DFT results

| crystal | space group | system | experimental value | theory | remark | result |
|---|---|---|---|---|---|---|
| WBaO<sub>3</sub> | Pm-3m, #221 | - | - | r²SCAN | - | ν<sub>H</sub> 0.291; aggregate compressional wave velocity V<sub>P</sub> 6.059 km s⁻¹; aggregate shear-wave velocity V<sub>S</sub> 3.291 km s⁻¹; Debye temperature from elastic constants 461.5 K |
| B2 AlNi | Pm-3m, #221 | - | Poisson's ratio 0.31 (single crystal, aggregate average of measured single-crystal constants) | PBE | - | ν<sub>H</sub> 0.304; aggregate compressional wave velocity V<sub>P</sub> 6.596 km s⁻¹; aggregate shear-wave velocity V<sub>S</sub> 3.501 km s⁻¹; Debye temperature from elastic constants 507.4 K |
| double perovskite LiSr2ReO6 | Fm-3m | - | - | PBEsol | - | ν<sub>H</sub> 0.262; aggregate compressional wave velocity V<sub>P</sub> 5.295 km s⁻¹; aggregate shear-wave velocity V<sub>S</sub> 3.007 km s⁻¹; Debye temperature from elastic constants 436.0 K |
| RhSc | Pm-3m, #221 | keeping the YRh lattice | unstrained RhSc (CsCl type, Pm-3m): Debye temperature 409 K (calorimetric, extrapolated to 0 K) | r²SCAN | - | ν<sub>H</sub> 0.272; aggregate compressional wave velocity V<sub>P</sub> 4.064 km s⁻¹; aggregate shear-wave velocity V<sub>S</sub> 2.276 km s⁻¹; Debye temperature from elastic constants 278.2 K |
| HfCs<sub>2</sub>I<sub>6</sub> | Fm-3m, #225 | - | - | r²SCAN | - | ν<sub>H</sub> 0.263; aggregate compressional wave velocity V<sub>P</sub> 1.905 km s⁻¹; aggregate shear-wave velocity V<sub>S</sub> 1.080 km s⁻¹; Debye temperature from elastic constants 100.0 K |
| SnS | Fm-3m, #225 | keeping the PbS lattice | unstrained SnS (Pnma): Poisson's ratio 0.37 (ultrasonic pulse echo), longitudinal speed of sound 3715 m/s (ultrasonic pulse echo), transverse speed of sound 1701 m/s (ultrasonic pulse echo); unstrained SnS (orthorhombic, Pnma): Debye temperature 270 K (80 K) | LDA | - | ν<sub>H</sub> 0.225; aggregate compressional wave velocity V<sub>P</sub> 4.331 km s⁻¹; aggregate shear-wave velocity V<sub>S</sub> 2.579 km s⁻¹; Debye temperature from elastic constants 292.7 K |
| GaP | F-43m, #216 | keeping the InP lattice | unstrained GaP (sphalerite, F-43m): Debye temperature 446 K; unstrained GaP (zincblende, F-43m): Poisson's ratio 0.307 | LAK | - | ν<sub>H</sub> 0.014; aggregate compressional wave velocity V<sub>P</sub> 4.954 km s⁻¹; aggregate shear-wave velocity V<sub>S</sub> 3.477 km s⁻¹; Debye temperature from elastic constants 376.0 K |
| NbW<sub>3</sub> | Cmmm, #65 | - | - | PBEsol | - | ν<sub>H</sub> 0.303; aggregate compressional wave velocity V<sub>P</sub> 5.261 km s⁻¹; aggregate shear-wave velocity V<sub>S</sub> 2.797 km s⁻¹; Debye temperature from elastic constants 368.7 K |
| CsBr | Pm-3m, #221 | keeping the CsCl lattice | unstrained CsBr (CsCl structure, Pm-3m): longitudinal speed of sound 2.464 km/s (polycrystal, derived from elastic constants and density, VRH average); unstrained CsBr (CsCl type, Pm-3m): transverse speed of sound 1.408 km/s (single crystal, 298 K, Hill average of single-crystal constants, ultrasonic pulse); unstrained CsBr (Pm-3m): Poisson's ratio 0.266 (polycrystal, 293 K, Hill average computed from single-crystal elastic constants), Debye temperature 119 K | PBEsol | - | ν<sub>H</sub> 0.275; aggregate compressional wave velocity V<sub>P</sub> 3.088 km s⁻¹; aggregate shear-wave velocity V<sub>S</sub> 1.720 km s⁻¹; Debye temperature from elastic constants 176.7 K |
| simple cubic Ge | - | - | Ge (Fd-3m): longitudinal speed of sound 5.32 km/s, transverse speed of sound 3.26 km/s; Ge (diamond, Fd-3m): Poisson's ratio 0.27 (300 K), Debye temperature 374 K (300 K) | r²SCAN | - | ν<sub>H</sub> 0.333; aggregate compressional wave velocity V<sub>P</sub> 4.342 km s⁻¹; aggregate shear-wave velocity V<sub>S</sub> 2.174 km s⁻¹; Debye temperature from elastic constants 271.3 K |
| TiYO<sub>3</sub> | Pm-3m, #221 | - | - | LDA | - | ν<sub>H</sub> 0.355; aggregate compressional wave velocity V<sub>P</sub> 7.606 km s⁻¹; aggregate shear-wave velocity V<sub>S</sub> 3.608 km s⁻¹; Debye temperature from elastic constants 543.2 K |
| cubic PbTiO3 | Pm-3m | - | PbTiO3 (perovskite, P4mm): Poisson's ratio 0.2 (ceramic, approximate); PbTiO3 (P4mm): Debye temperature 337 K (polycrystal, calorimetric, specific heat) | PBEsol | - | ν<sub>H</sub> 0.278; aggregate compressional wave velocity V<sub>P</sub> 6.213 km s⁻¹; aggregate shear-wave velocity V<sub>S</sub> 3.444 km s⁻¹; Debye temperature from elastic constants 498.1 K |
| Pb<sub>3</sub>Mg | Pm-3m, #221 | - | - | PBE | - | ν<sub>H</sub> 0.379; aggregate compressional wave velocity V<sub>P</sub> 2.414 km s⁻¹; aggregate shear-wave velocity V<sub>S</sub> 1.067 km s⁻¹; Debye temperature from elastic constants 115.4 K |
| alpha-cristobalite SiO<sub>2</sub> | - | - | Poisson's ratio -0.169 (alpha cristobalite) | PBE | doubtful | ν<sub>H</sub> -0.223 |
| cubic ReO<sub>3</sub> | - | - | Poisson's ratio 0.212 (cubic, 300 K, Hill average from single-crystal elastic constants, ultrasonic pulse), Debye temperature 327 K (cubic ReO3 type, calorimetric, specific heat) | PBEsol | - | ν<sub>H</sub> 0.285; aggregate compressional wave velocity V<sub>P</sub> 7.705 km s⁻¹; aggregate shear-wave velocity V<sub>S</sub> 4.224 km s⁻¹; Debye temperature from elastic constants 590.9 K |
| Heusler AlRu<sub>2</sub>Ta | Fm-3m, #225 | - | - | PBEsol | - | ν<sub>H</sub> 0.270; aggregate compressional wave velocity V<sub>P</sub> 6.165 km s⁻¹; aggregate shear-wave velocity V<sub>S</sub> 3.460 km s⁻¹; Debye temperature from elastic constants 471.9 K |
| Mg2Si | Fm-3m | - | Poisson's ratio 0.18, Debye temperature 398 K | PBE | - | ν<sub>H</sub> 0.172; aggregate compressional wave velocity V<sub>P</sub> 7.627 km s⁻¹; aggregate shear-wave velocity V<sub>S</sub> 4.800 km s⁻¹; Debye temperature from elastic constants 566.2 K |
| zinc-blende AlP | F-43m, #216 | - | microindentation hardness 5.5 GPa, Debye temperature 687 K (300 K) | PBE | - | ν<sub>H</sub> 0.261; Vickers hardness H<sub>V</sub> from an empirical formula 7.117 GPa; aggregate compressional wave velocity V<sub>P</sub> 7.945 km s⁻¹; aggregate shear-wave velocity V<sub>S</sub> 4.520 km s⁻¹; Debye temperature from elastic constants 543.4 K |
| AgBr | F-43m, #216 | - | AgBr (Fm-3m): longitudinal speed of sound 2.9 km/s, Debye temperature 140 K (calorimetric, Debye fit near T = 0.3 theta); AgBr (NaCl type, Fm-3m): Poisson's ratio 0.397 (polycrystal, Voigt average from single-crystal elastic constants) | PBEsol | - | ν<sub>H</sub> 0.449; aggregate compressional wave velocity V<sub>P</sub> 2.781 km s⁻¹; aggregate shear-wave velocity V<sub>S</sub> 0.846 km s⁻¹; Debye temperature from elastic constants 93.47 K |
| zinc-blende InP | F-43m | - | Poisson's ratio 0.369 (zincblende, single crystal, 300 K, stress and transverse strain within {111} plane, from measured elastic constants, ultrasonic wave velocities), Vickers hardness 4.2 GPa, longitudinal speed of sound 5.13 km/s (zincblende, 300 K), transverse speed of sound 3.1 km/s (zincblende, 300 K), Debye temperature 424 K (zincblende, 200 K, calorimetric) | r²SCAN | - | ν<sub>H</sub> 0.262; Vickers hardness H<sub>V</sub> from an empirical formula 5.262 GPa; aggregate compressional wave velocity V<sub>P</sub> 4.791 km s⁻¹; aggregate shear-wave velocity V<sub>S</sub> 2.722 km s⁻¹; Debye temperature from elastic constants 305.1 K |
| MgTe | Fm-3m | - | - | PBEsol | - | ν<sub>H</sub> 0.229; aggregate compressional wave velocity V<sub>P</sub> 4.397 km s⁻¹; aggregate shear-wave velocity V<sub>S</sub> 2.606 km s⁻¹; Debye temperature from elastic constants 291.2 K |
| rock-salt MgSe | Fm-3m | - | - | r²SCAN | - | ν<sub>H</sub> 0.217; aggregate compressional wave velocity V<sub>P</sub> 5.560 km s⁻¹; aggregate shear-wave velocity V<sub>S</sub> 3.342 km s⁻¹; Debye temperature from elastic constants 402.8 K |
| cubic TiBaO<sub>3</sub> | Pm-3m, #221 | - | TiBaO3 (P4mm): Poisson's ratio 0.31 (ceramic, density 5.5 g/cm3), longitudinal speed of sound 5.64 km/s, transverse speed of sound 3.03 km/s (density 5.5 g/cm3) | PBE | - | ν<sub>H</sub> 0.232; aggregate compressional wave velocity V<sub>P</sub> 7.151 km s⁻¹; aggregate shear-wave velocity V<sub>S</sub> 4.224 km s⁻¹; Debye temperature from elastic constants 592.8 K |
| NbN | Fm-3m, #225 | - | Poisson's ratio 0.26 (sound velocity), Debye temperature 363 K (calorimetric, heat capacity); NbN (hexagonal epsilon-NbN, P63/mmc): longitudinal speed of sound 8.77 km/s (ceramic, 300 K, ultrasonic interferometry), transverse speed of sound 4.91 km/s (ceramic, 300 K, ultrasonic interferometry) | PBEsol | - | ν<sub>H</sub> 0.321; aggregate compressional wave velocity V<sub>P</sub> 7.828 km s⁻¹; aggregate shear-wave velocity V<sub>S</sub> 4.023 km s⁻¹; Debye temperature from elastic constants 612.7 K |